Computed values

Ge₄N₈PbSi [I-4] by r²SCAN → mean electron mass 0.20 m_e
As₃H₄MnNS₆ [R3], +0.75% (0001) biaxial strain by HSE → largest spin moment on one atom 4.559 μB, energy relative to the unstrained cell 0.395 meV/atom, mean in-plane stress, positive in tension 0.450 GPa
Pd₇Ti₂ [C2/m] by DFT-LDA → computed band gap 0.00 eV
Ru₂Si₃Zr [I4/mmm] by GGA-PBEsol → volume 15.8 Å³/atom
InSbF6 [C2/m], -3% uniaxial strain along [100] by HSE → longest distance from In to its first shell of neighbours 2.089 Å, mean transverse strain 0.451 %
PdSiZr [P6₃mc] by HSE (remark: doubtful: it includes the strain energy of another functional's geometry) → energy of formation -1.03 eV/atom
As₂La₂Ni₂SiSn [P4mm], -0.5% (001) biaxial strain by PET-MAD-S 1.6 (machine-learned potential) → volume 21.1 Å³/atom
Hg₂Pb₃S₄Se [I-4m2] by DFT-LDA → mean electron mass 1.02 m_e
kyanite (Al₂O₅Si), +2% (001) biaxial strain by rigid-ion Morse (force field) → volume 9.3 Å³/atom; vs experiment: unstrained Al2O5Si (P-1): volume 9.17 Å³/atom (298 K, diffraction)
Se₅Sn₄Te₃Zn₄ [Cmm2], ordered Cmm2 structure with 42% unlike-atom pairs by r2SCAN+rVV10 (remark: doubtful: a label or description may not fit the structure that was computed) → energy relative to the Cmm2 order with 58% unlike pairs 0.545 meV/atom
Hf2TiGe2 [P4/mbm] by HSE → energy of formation -0.76 eV/atom
Ga₄GeSe₈Sn [R3m], at the lattice parameters of SnGeIn₄Se₈ by GGA-PBEsol → reflectance at 589 nm 35.56 %, refractive index at 589 nm 3.503, extinction coefficient at 589 nm 1.211, refractive index at 193 nm 1.029, extinction coefficient at 193 nm 1.909
AlB₂InP₄ [I-42m] by r²SCAN → elastic constant C13 69.92 GPa, elastic constant C33 230.8 GPa, elastic constant C44 85.36 GPa, Poisson's ratio (Hill average) 0.229, Vickers hardness (empirical estimate) 10.91 GPa, longitudinal speed of sound in a polycrystal 7.603 km/s
Nb₇Si [I4/mmm] by GGA-PBEsol → volume 16.9 Å³/atom
BBaGaO₄ [Pnma] by MACE-MPA-0 (machine-learned potential) → bulk modulus 98 GPa
Ba₂O₉PbSrZr₂ [P-3m1] by SCAN → mean electron mass 0.65 m_e
C₃₄H₂₆ [P-1] by DD-RSH-CAM → computed smallest direct gap 3.525 eV
CeAuOS [Cmme], +1.8% shear strain between [010] and [001] by GGA-PBEsol → computed band gap 0.00 eV
CH₇P₇O₄ [Pc], pressurized to 4.5 GPa by rVV10 → volume 12.2 Å³/atom
AsScTi₂ [Cmcm] by r2SCAN+D3(BJ) → energy of formation -0.78 eV/atom
FeMn₂O₉Sr₃ [P3m1] by GGA-PBEsol → computed band gap 0.00 eV
AgAlCo₂Te₄ [I-42m] by MACE-MPA-0 (machine-learned potential) (remark: not the ground state) → energy of formation -0.07 eV/atom
RbPbRhF6 [F-43m] by PET-MAD-S 1.6 (machine-learned potential) → volume 14.7 Å³/atom
dicobalt boride [Fddd], FM by vdW-DF2 → density of states within about 0.4 eV of the Fermi level 1.062 states/eV per atom, spin polarisation near the Fermi level -40.57 %, largest spin moment on one atom 0.977 μB; vs experiment: Co2B (I4/mcm): ordered moment 0.81 μB (single crystal, for Co, magnetometry)
Ni₃Pb₄Pt₂ [P3m1], pressurized to 9 GPa by HSEsol → density of states within about 0.2 eV of the Fermi level 0.335 states/eV per atom
CoSiTi [Pnma], -1.6% (001) biaxial strain by r²SCAN → longest distance from Co to its first shell of neighbours 2.336 Å, strain normal to the (001) plane 1.340 %
N₄SnY₂Zn [Pm] by PET-OMAD-S (machine-learned potential) → lowest optical phonon at the zone centre (negative if imaginary) 58.93 cm⁻¹
ordered Cd₀.₈Zn₀.₂S [I-4m2], -2.4% (001) biaxial strain by GGA-PBEsol (remark: doubtful) → extinction coefficient at 589 nm 0.268
CoGeLa [P4/nmm], -0.75% (001) biaxial strain by rVV10 → net moment 0.14 μB/atom
Hf6CO2 [P-31m] by GGA-PBEsol → bulk modulus 182 GPa
Ba2NbMoO6 [Fm-3m], at 20 GPa by HSE (remark: not the ground state) → computed band gap 0.00 eV
AgAuK₂S₂ [Pmmn] by HSEsol+SOC → computed band gap 0.55 eV